DFT results

| Formula | Space group | System | Method | Remark | Result | measured |
|---|---|---|---|---|---|---|
| ordered In0.5Al0.5P | P3m1 | -0.75% [0001] uniaxial strain | GW (G0W0 from r²SCAN) | - | theoretical lowest direct band-gap energy E_dir 2.574 eV | In0.5Al0.5P (zincblende random alloy, F-43m): smallest direct gap 2.6 eV (film, low-temperature optical absorption) |
| AgMgRbTe2 | I-4m2 | -0.5% [001] uniaxial strain | PBEsol | - | εs 11.4 | - |
| ordered Sn0.5Ge0.125Si0.375 | R3m | applied [1-100]–[0001] shear of +6.75% | SevenNet-l3i5 (machine-learned potential) | - | lowest q = 0 optical phonon frequency ν_opt (minus sign if imaginary) 26.24 cm-1 | - |
| SnPb3S4 | R-3m | - | SCAN | - | theoretical lowest direct band-gap energy E_dir 0.311 eV | - |
| PdAuAgIn | I-4m2 | -1.2% biaxial strain in the (100) plane | HISS | - | near-Fermi-level density of states (DOS, window half-width ≈ 0.2 eV) 0.276 states/eV per atom; average vF 13.20 10⁵ m/s; strain-induced change in total energy 1.325 meV per atom; ⟨σ∥⟩ (tension positive) -1.184 GPa | - |
| Ga4AlBAs6 | P3m1 | - | PBEsol | - | second-order elastic constant C44 40.68 GPa; Poisson's ratio νH in the Hill approximation 0.253; Vickers hardness (empirical model) 6.742 GPa; vL (polycrystal) 5.191 km/s; transverse acoustic velocity vT in polycrystalline form 2.986 km/s; θD from elastic constants 356.9 K | - |
| WV | Fd-3m | +1.5% biaxial (111) strain at constant perpendicular cell length | MS-PBEl | - | near-Fermi-level density of states (DOS, window half-width ≈ 0.2 eV) 0.959 states/eV per atom; average vF 4.870 10⁵ m/s | - |
| MoRu7 | Fmm2 | - | PBEsol | - | electrical resistivity at 300 K 11.3 μΩ-cm | - |
| Pb2Zn2SSe3 | R3m | - | r²SCAN+rVV10 | - | orientationally averaged effective hole mass (harmonic average) 0.556 m0 | - |
| ordered In0.5Ga0.25Al0.25As | R3m | - | r2SCAN | - | cell volume per atom 25.6 Å3/atom | - |
| NiCoZrHf | Amm2 | under biaxial strain of +2% in the (001) plane | HSE06 | - | theoretical bandgap 0.00 eV | - |
| MoN | P63/mmc | +2.4% biaxial strain in the (11-20) plane | r2SCAN | - | length of lattice vector a 2.887 Å; unit cell dimension c 11.66 Å; mass density 8.845 g/cc; average distance from each atom to its closest neighbor 2.171 Å; minimum distance from Mo to its nearest neighbors 2.147 Å; distance from Mo to its farthest first-shell neighbor 2.258 Å | unstrained MoN (hexagonal): density 9.2 g/cm³ (298 K) |
| Ba4AsSe2Br | P2/m | - | PBEsol | - | orientationally averaged effective hole mass (harmonic average) 0.384 m0; GH 20.11 GPa; isotropic Young's modulus in the Voigt–Reuss–Hill (VRH) scheme 50.72 GPa; Poisson's ratio νH in the Hill approximation 0.261; vL (polycrystal) 3.528 km/s | - |
| CaSr2SSe2 | C2/c | - | r2SCAN | - | orientationally averaged effective hole mass (harmonic average) 0.541 m0; ω_max(Γ) of the simulation cell 230.2 cm-1; mixing enthalpy with respect to Immm Sr3SSe2 and Immm Ca3SSe2 14.23 meV per atom | - |
| LiSr2NSe | P4/mmm | - | r2SCAN | - | orientationally averaged effective hole mass (harmonic average) 0.791 m0; median optical transition energy 5.026 eV | - |
| ordered Mg0.2Cd0.4Zn0.4Te | Imm2 | - | r2SCAN | without LO-TO splitting | maximum zone-center phonon frequency (no LO-TO splitting) 284 cm-1 | - |